Simulation summary

When zinc-blende MnTe is calculated with DFT (PBEsol), the average volume per atom is 30 A^3/atom. Experiment gives MnTe (P63/mmc) a volume of 25.70 Å³/atom (300 K, diffraction).

When Zn2SiO4 [I-42m, tetragonal] is calculated with PET-OMat-S+D3(BJ) (machine-learned potential) (remark: without LO-TO splitting), the highest-frequency Γ mode without LO–TO splitting is 883 1/cm.

When Ta2PdAu3 [P4mm, tetragonal] is calculated with MACE-MPA-0 (machine-learned potential), the minimum optical phonon frequency ω_min at the Γ point (imaginary modes negative) is 74.61 1/cm.

We ran r²SCAN+rVV10 on SrNiSi2 [R3m] and found that its average volume per atom is 19 A^3/atom.

When HfCuZn [Immm] is calculated with DFT (r2SCAN), the average volume per atom is 16 A^3/atom.

We ran optB86b-vdW on Ta2CrCo [I4/mmm] and found that its density of states within about 0.4 eV of the Fermi energy is 0.758 states/eV per atom, its spin polarisation near the Fermi level is 23.20 % and its largest single-site spin moment (m_max) is 0.955 Bohr magnetons.

When ScNb4Cu [P4/mmm, tetragonal] is calculated with DFT (PBEsol), the E_f is 0.1 eV atom⁻¹.

We ran r²SCAN+D3(BJ) on PtS2Cl6 [P-1, triclinic] (pressure: 2 GPa) and found that its calculated minimum direct energy gap is 2.005 eV.